Calculated properties

Q: What does DFT (PBEsol) give for Heusler TiRu2Al in Fm-3m?
A: The formation energy from the elements is -0.74 eV per atom.

Task: estimate the DFT (PBEsol) result for tetragonal C₃Ti₂Zr in I4/mmm, No. 139.
Answer: formation energy from the elements -0.84 eV per atom

Q: What does DFT-LDA give for monoclinic BInN₂ in Cm, No. 8?
A: The formation energy from the elements is -0.32 eV per atom.

Task: estimate the MACE-MPA-0+D3(BJ) (machine-learned potential) result for rhombohedral GaO₃Sc in R3c, No. 161.
Answer: formation energy from the elements -2.89 eV per atom

Q: What does SevenNet-l3i5 (machine-learned potential) give for tetragonal AsCu₂Mn₂Pb in P4mm, No. 99?
A: The formation energy from the elements is 0.13 eV per atom.

Measurements on PtGe (Pnma) find a formation enthalpy of -90.79 kJ/mol (direct synthesis calorimetry).
Q: What does MS2 give for cubic platinum monogermanide (PtGe) in F4̄3m, No. 216 (remark: doubtful: it includes the strain energy of another functional's geometry)?
A: The formation energy from the elements is -0.06 eV per atom.

Q: What does PET-MAD-S 1.6 (machine-learned potential) give for Sr2ZnH6 in I4/mmm?
A: The formation energy from the elements is -0.44 eV per atom.

Task: estimate the DFT (PBEsol) result for cubic CuIn₂Li in F4̄3m, No. 216.
Answer: formation energy from the elements -0.02 eV per atom

Task: estimate the rev-vdW-DF2 result for hexagonal FMoP in P6̄m2, No. 187.
Answer: formation energy from the elements -0.65 eV per atom

Task: estimate the r²SCAN+rVV10 result for cubic Ag₃Y in Fm3̄m, No. 225 (remark: doubtful: it includes the strain energy of another functional's geometry).
Answer: formation energy from the elements -0.20 eV per atom

Task: estimate the DFT (PBEsol) result for monoclinic GePdPt₃Si₃ in Pm, No. 6.
Answer: formation energy from the elements -0.65 eV per atom

Task: estimate the DFT-LDA result for tetragonal MgO₂Sn in P4mm, No. 99.
Answer: formation energy from the elements -2.06 eV per atom